* CdBi2S4 (#12): r²SCAN, corrected for spin-orbit coupling formation energy -0.44 eV atom⁻¹
* cubic Laves phase Ir2Nd: PBEsol formation energy -0.67 eV atom⁻¹ [expt.: formation enthalpy = -0.701 eV per atom (give or take 0.016, by direct synthesis calorimetry)]
* NaB3O5 (#14): SCAN formation energy -2.58 eV atom⁻¹ [expt.: formation enthalpy = -2299.1 kJ/mol, or -2.6476 eV/atom (monoclinic, 298 K)]
* Ti2GeC MAX phase (P63/mmc): revPBE formation energy -0.79 eV atom⁻¹